Simulation summary

When PbCuAsS3 (Pmn21) is measured, a = 7.636, b = 8.081, c = 8.747 Å (diffraction, on the paper's own axes). We ran LDA on PbCuAsS$_3$ (Pmn2$_1$) and found that its lattice constant a is 7.508 Å, its lattice constant b is 7.869 Å and its lattice constant c is 8.550 Å. As measured, HgCr2S4 (Fd-3m) has a = 10.235 Å (spinel). When HgCr2S4 (Fd-3m) is calculated with B3LYP, the lattice constant a is 10.450 Å.